We ran r²SCAN on lead chromium oxide (PbCrO4) [P2_1/c] and found that its elastic constant C44 is 26.7 GPa and its elastic constant C66 is 17.7 GPa. When CdCl2-type NiI2 (at the r2SCAN+D4 geometry) is calculated with HSE06 (remark: on the structure from r²SCAN+D4), the electronic permittivity is 5.51. When K2Mo2O7 [P-1] is calculated with r²SCAN (remark: of the electrons alone, at long wavelengths), the refractive index is 1.77 and the birefringence is 0.219. We ran HSE06 on BaMgF4 [Cmc21] and found that its static permittivity is 11.9. Experimentally, BaMgF4 (Cmc21) has a static permittivity of 10 (film). We ran vdW-DF-cx on cesium palladium selenide (Cs2PdSe8) [I4_1/acd] and found that its energy of formation is -0.49 eV/atom. We ran HSE06+D3 on KI [Fm-3m] and found that its highest phonon at Γ with LO-TO splitting is 149 cm⁻¹ and its LO phonon at Γ is 149 cm⁻¹. Experimentally, it has a zone-centre LO phonon of 139 cm⁻¹ (rock-salt, single crystal, from assignment of second-order Raman spectra). When perovskite RbCoF3 is calculated with r²SCAN (remark: with PBEsol+U's ε∞), the highest phonon at Γ with LO-TO splitting is 466 cm⁻¹. We ran HSE06 on CeRh3 [Pm-3m] and found that its volume is 16.1 Å³/atom. When it is measured, the volume is 16.28 Å³/atom (diffraction). When cerium boride (CeB6) [Pm-3m] is calculated with revPBE+D3, the volume is 9.7 Å³/atom. As measured, CeB6 (Pm-3m) has a volume of 10.16 Å³/atom (338 K, diffraction). When CuSe3Br [Pmna] is calculated with MS2, the lattice constant a is 14.308 Å, the lattice constant b is 4.857 Å and the lattice constant c is 7.516 Å. In the lab, it shows a = 14.363, b = 4.488, c = 7.696 Å (diffraction, on the paper's own axes). When cubic ZrW2O8 [P2_13] is calculated with optB86b-vdW, the elastic constant C33 is 145 GPa, the elastic constant C44 is 25.0 GPa and the elastic constant C66 is 25.0 GPa. Experimentally, ZrW2O8 (P213) has a C44 of 27.4 GPa (alpha, cubic, 300 K, resonant ultrasound). We ran r²SCAN+rVV10 on europium iridium germanide (EuIrGe3) [I4mm] and found that its bulk modulus is 107 GPa. Measurements on it find a bulk modulus of 101.4 GPa (powder, synchrotron XRD in neon). We ran HSEsol on gadolinium boride (GdB6) [Pm-3m] and found that its volume is 9.7 Å³/atom. In experiments on it, the volume is 9.93 Å³/atom (diffraction). We ran r²SCAN-L on orthorhombic ZnSiN2 and found that its calculated least direct gap is 3.81 eV. When chromium nitride (Cr2N) [P-31m] is calculated with revPBE+D3, the volume is 9.4 Å³/atom. As measured, it has a volume of 9.97 Å³/atom (diffraction). We ran r²SCAN on Cs2SO4 [Pnma] and found that its energy of formation is -2.04 eV/atom. When Cs2SO4 (Pnma) is measured, the formation enthalpy is -339.4 kcal/mol (298 K). When portlandite Ca(OH)2 is calculated with AM05 (remark: without LO-TO splitting), the top optical phonon is 3669 cm-1. In the lab, it shows a highest zone-centre phonon of 3645 cm⁻¹ (brucite type, powder, infrared spectroscopy). When NaCl-type LaS is calculated with PBEsol, harmonic, on the crystal relaxed again in that (remark: without LO-TO splitting), the top optical phonon is 268 cm-1. When alpha-BiB3O6 [C2] is calculated with r²SCAN0, the static permittivity is 8.2. Measurements on BiB3O6 (C2) find a static permittivity of 13.8 (α, single crystal, 298 K, eps33 component, constant stress, impedance method). When monoclinic GaTe is calculated with r²SCAN+rVV10, the lattice constant a is 17.595 Å, the lattice constant b is 4.084 Å, the lattice constant c is 10.542 Å and the cell angle β is 105.27 degrees. As measured, it has a = 17.404, b = 4.077, c = 10.456 Å (on the paper's own axes). When NaCl-type LiBr is calculated with PBE+D3, the TO phonon at Γ is 186 cm⁻¹. Experimentally, it has a zone-centre TO phonon of 170.9 cm⁻¹ (300 K). When EuMnO3 [Pnma] is calculated with r²SCAN+U, the spin moment of Eu is 6.23 μB and the spin moment of Mn is 3.27 μB. We ran BLYP on β-GeS2 (remark: it relaxed far from the starting structure) and found that its energy of formation is -0.33 eV/atom. Experiment gives it a formation enthalpy of -125 kJ/mol, or -0.431 eV per atom (at 298 K, by fluorine bomb calorimetry). We ran HSE06 on monoclinic NaSbS2 (geometry: r2SCAN) and found that its calculated band gap is 1.57 eV. In the lab, it shows a band gap of 1.73 eV (monoclinic, powder, 300 K, UV-Vis diffuse reflectance).